Simulation summary

At the DFT (r2SCAN) level, CuP3O8 (C2/m) shows a calculated E_gap of 2.68 eV.
According to r2SCAN+rVV10, the barium indium arsenide Ba2In5As5 (Pnma) has a calculated E_gap of 0.39 eV.
At the r2SCAN+rVV10 level, TlBrF (Pm) shows a calculated E_gap of 1.91 eV.
According to hybrid DFT (HSE06), Li2CaGeSe4 (I-42m) has a calculated E_gap of 2.11 eV.
At the hybrid DFT (HSE06) level, SrSnS2 (Pmn21) shows a calculated E_gap of 1.08 eV.
At the DFT (r2SCAN) level, intermetallic Pd5ZnAl4 (P4/mmm) shows a calculated E_gap of 0.00 eV.
According to DFT (r2SCAN), LaCm2N3 (C2/m) has a calculated E_gap of 0.00 eV.
According to r2SCAN+U+rVV10, Tl2InTiBr6 (P-1) has a calculated E_gap of 1.43 eV.
According to hybrid DFT (HSE06), Ba2CrO5 (I4mm) has a calculated E_gap of 2.54 eV.
At the DFT (r2SCAN) level, CaRh2GeSi (P4/nmm) shows a calculated E_gap of 0.00 eV.
According to hybrid DFT (HSE06), the rubidium copper mercury fluoride Rb3CuHg2F9 (C2/m) has a calculated E_gap of 2.61 eV.
At the hybrid DFT (HSE06) level, Ag3(NO3)2(SCN) (P-1) shows a calculated E_gap of 3.40 eV.
At the DFT (r2SCAN) level, Ho3(SeO3)4F (P63mc) (remark: 4f levels left out) shows a calculated E_gap of 4.33 eV.
At the hybrid DFT (HSE06) level, MnTiO3 (C2/m) shows a calculated E_gap of 3.74 eV.
At the hybrid DFT (HSE06) level, C16H20N2O6 (P-1) shows a calculated E_gap of 4.40 eV.
According to r2SCAN+rVV10, C17H14FIO2S (P-1) has a calculated E_gap of 2.86 eV.
According to hybrid DFT (HSE06), CsLaGeS4 (P21/m) has a calculated E_gap of 3.30 eV. In the lab, CsLaGeS4 (P212121) shows a band gap of 3.6 eV.
At the hybrid DFT (HSE06) level, Na2TiPoO6 (R3) shows a calculated E_gap of 2.86 eV.
According to DFT (r2SCAN), the lanthanum rhodium germanide La2Rh2Ge3 (Cmcm) has a calculated E_gap of 0.00 eV.
According to hybrid DFT (HSE06), La5Si3N (I4/mcm) has a calculated E_gap of 0.00 eV.
According to hybrid DFT (HSE06), C27H26O5S (P1) has a calculated E_gap of 4.59 eV.
At the DFT (r2SCAN) level, the calcium nickel germanide CaNi4Ge6 (I-42m) shows a calculated E_gap of 0.00 eV.
According to hybrid DFT (HSE06), Na2Cd3Si3O10 (C2/c) has a calculated E_gap of 4.26 eV.
According to hybrid DFT (HSE06), RbCl5 (Cm) has a calculated E_gap of 3.60 eV.